compound	symmetry	case	measured	functional	remark	result
HAlO2	Pmmn	-	-	HSE06@PBE	-	computed band gap Eg 6.9 eV
otavite (cadmium(II) carbonate)	R-3c, No. 167	ε_biax = +1.5% in the (10-10) plane	unstrained CdCO3 (R-3c): a = 4.92, c = 16.295 Å (powder XRD); unstrained CdCO3 (otavite, R-3c): density 4.96 g/cm³ (synthetic)	r²SCAN	-	c-axis lattice parameter 16.53 Å; mass per unit volume 4.872 g/cm³; mean nearest-neighbour (NN) spacing 1.494 Å; min. Cd–1NN distance 2.301 Å; largest Cd–ligand distance in the first coordination shell 2.331 Å; strain component in the direction normal to (10-10) -1.505 %
Ga3BSb4	R3m, No. 160	-	-	PBEsol	-	ΔHf 0.1 eV per atom
TiHf2O6	C222, No. 21	[100]–[010] shear strain: +2.4%	-	rev-vdW-DF2+U	-	computed Eg (direct) 4.563 eV
Li2PNO2	Cmc21	+1% biaxial strain in the (010) plane	-	HSE06@PBE	-	computed band gap Eg 7.3 eV
CdPbSe2	P4mm, No. 99	-	-	LDA	-	lowest optical phonon frequency at Γ (imaginary shown as negative) -31.63 cm^-1
Al3P2As	Imm2, No. 44	-	-	PBE	doubtful	electron effective mass m* 0.33 m_0
Na2InCrO4	C2/m, No. 12	ε_biax = -1.5% in the (001) plane	-	PBE	-	computed band gap Eg 1.2 eV
antiperovskite Cr3GaN	-	ε_biax = -2.4% in the (001) plane	-	PBE	-	mean density of states in a window of roughly ±0.2 eV centred on EF 0.989 states/eV per atom; E_strain 23.61 meV atom⁻¹; direction-averaged in-plane stress σip (positive for tension) -14.62 GPa
MnZnO3	R32, No. 155	ε_biax = +3% in the (0001) plane	-	PBEsol	doubtful	electron effective mass m* 3.15 m_0
Cd2HgTe3	I-4m2, No. 119	ε_biax = -1.6% in the (001) plane	-	PBEsol	-	E_strain 2.413 meV atom⁻¹; direction-averaged in-plane stress σip (positive for tension) -0.668 GPa
GeS	Cmcm	-	GeS (Pnma): smallest direct gap 1.7 eV (single crystal, 20 K, photoreflectance)	LDA (VWN)	-	computed Eg (direct) 0.841 eV
Na2FeCdAs2	P-4m2, No. 115	FM ordering	-	PBEsol	-	net magnetization 0.6 μB per atom
Mn2AuZn	P4/mmm, No. 123	-	-	LDA	-	mean density of states in a window of roughly ±0.4 eV centred on EF 0.757 states/eV per atom; maximum spin magnetic moment on a single atom 3.189 μ_B
ordered Ga0.5Al0.5Sb	P-4m2, No. 115	-	-	LDA	-	V/N 28 Å3/atom
ordered Li4Sr0.5Ca0.5B2O6	P2/m, No. 10	[001]–[010] shear strain: +1.5%	-	PBE	-	electron effective mass m* 0.60 m_0
HfNb2CN2	P3m1, No. 156	[1-100]–[0001] shear strain: +4.5%	-	PBE	-	mean density of states in a window of roughly ±0.2 eV centred on EF 0.404 states/eV per atom
Ga2AlAs2Sb	Cm, No. 8	-	-	HSE06@PBE	-	computed band gap Eg 0.7 eV
Ag6ZnSi	Pmm2, No. 25	ε_biax = +1.5% in the (001) plane	-	WC	-	mean density of states in a window of roughly ±0.2 eV centred on EF 0.240 states/eV per atom; E_strain 3.809 meV atom⁻¹; direction-averaged in-plane stress σip (positive for tension) 2.405 GPa
MnFeCo3Ni3	P4mm, No. 99	-	-	MACE-MPA-0 (machine-learned potential)	-	V/N 11 Å3/atom
dititanium trioxide	R-3c, No. 167	fixed In2O3 cell	unstrained Ti2O3 (corundum, R-3c): band gap 0.2 eV (optical conductivity)	PBEsol	-	computed band gap Eg 0.0 eV
SnPbSi	Pm, No. 6	-	-	PET-MAD-S 1.6 (machine-learned potential)	-	V/N 32 Å3/atom
Pb3Sc2O5F2	I4/mmm	-	-	SevenNet-l3i5 (machine-learned potential)	-	V/N 16 Å3/atom
GeSi2O6	C2/c, No. 15	fixed SnSi2O6 cell	-	PBEsol	-	electron effective mass m* 0.51 m_0